Pt4Cu2Se3S3 (P3m1) / r²SCAN / volume: 18.1 Å³/atom
In3AlSb4 (C2/m), C2/m order with 46% unlike pairs / PET-MAD-S 1.6 (machine-learned potential) / volume: 26.9 Å³/atom
Pb2HgS2Cl2 (#12) / rev-vdW-DF2 / volume: 28.7 Å³/atom
MnGeF4 (#15) / PET-OMat-S (machine-learned potential) / volume: 14.1 Å³/atom
RbClF (#139) / PBEsol / volume: 24.3 Å³/atom
YGaN2 (C2/m) / PBEsol / volume: 12.2 Å³/atom
Co3Zn2Ge (#164) / PET-OMat-S (machine-learned potential) / volume: 11.8 Å³/atom
B2 MnPd (#221), under biaxial strain of -3% in the (111) plane / r²SCAN (remark: not the ground state) / volume: 14.6 Å³/atom; vs measured: unstrained MnPd (Pm-3m): volume 15.63 Å³/atom (diffraction)